First-principles data

compound	space group	system	method	remark	result	experiment
AgCd2GaS4	I-42m	-	DFT-HSE06	-	V/N 23.6 Å³ per atom	AgCd2GaS4 (Pmn21): volume = 23.30 Å³/atom (293 K, diffraction)
Mg3FeO4	C2/m	ion: O, by: vacancy, charge: 0, directions: 1	a learned potential (on structures that it relaxed and DFT didn't)	-	migration barrier for O by vacancies in a neutral cell along the easiest path, by a learned potential 2.85 eV	-
olivine-type CaCoGeO4	-	-	r2SCAN+U	the magnetic order is undecided	maximum local magnetic moment 2.64 μB; J_s 0.39 T; energy by which FM order is favored over the best competing order 0.0 meV per magnetic atom	-
La3YO6	Ia-3	neutral lanthanum-site vacancy	DFT-r2SCAN	-	change in total supercell magnetisation on introducing a vacancy 1 μB	-
Ra3Lu4O9	R-3	-	DFT-HSE06	-	calculated VBM–CBM gap 4.62 eV	-
CoAs2O6	P-31m	-	DFT-HSE06	-	calculated VBM–CBM gap 4.00 eV	-
Fe3NiP2	Amm2	elements: metals	DFT-r2SCAN	-	minimum anti-site pair energy -0.02 eV	-
Ti4GaC3	P63/mmc	-	DFT-r2SCAN	-	net magnetization 0.00 μ_B/atom	-
BiSbTeSe2	R3m	-	DFT-HSE06	-	calculated VBM–CBM gap 0.58 eV	BiSbTeSe2 (tetradymite solid solution, R-3m): band gap = 0.3 eV (77 K, scanning tunneling spectroscopy)
Sc3Ir2In3(11-21)	P-62m	-	DFT-r2SCAN	-	surface energy γ 1.25 J/m²	-
CrSi2-type VGe2	-	-	DFT-r2SCAN	-	bulk modulus 145 GPa	-
Ti3O5(001)	C2/m	-	RPBE	-	RPBE adsorption energy of H 0.357 eV	-
MnFeSi2(20-1)	P21	-	DFT-r2SCAN	-	surface energy γ 1.98 J/m²	-
TlHgAs3S6	P21/c	-	r2SCAN+rVV10	-	calculated VBM–CBM gap 1.70 eV	-
La6WO12	R-3	-	DFT-HSE06	-	calculated E_g^dir 4.60 eV; calculated band gap in the presence of spin-orbit coupling 4.46 eV	-
RbGd2CuS4	Cmcm	-	DFT-r2SCAN	-	V/N 24.0 Å³ per atom	volume = 23.69 Å³/atom (153 K, diffraction)
β′-MoO3(010)	-	-	DFT-r2SCAN	-	surface energy γ 0.29 J/m²	-
Sc3IrO6	R-3	-	r2SCANh	-	formation energy -3.08 eV atom⁻¹	-
Ba2GaSnN(012)	P21/m	-	DFT-r2SCAN	-	surface energy γ 0.54 J/m²	-
Ag2HgSiS4	I-42m	(001) surface	DFT-r2SCAN	-	surface energy γ 0.31 J/m²	-
purpurite (MnPO4)	-	(010) facet	r2SCAN+U	-	adsorption energy for H2O bound to a cationic metal or metalloid centre -1.05 eV; adsorption energy for CO bound to a cationic metal or metalloid centre -0.38 eV; ΔΔE_ads(CO − H2O) at a metal/metalloid ion site 0.67 eV	-
La2NiP	Cmcm	-	DFT-r2SCAN	-	V/N 26.4 Å³ per atom	-
BiCu3Se4	I-42m	-	DFT-r2SCAN	-	minimum anti-site pair energy 0.74 eV	-
Ba4Mg(CN2)4F2	P21/c	(111) surface	DFT-r2SCAN	-	surface energy γ 0.64 J/m²	-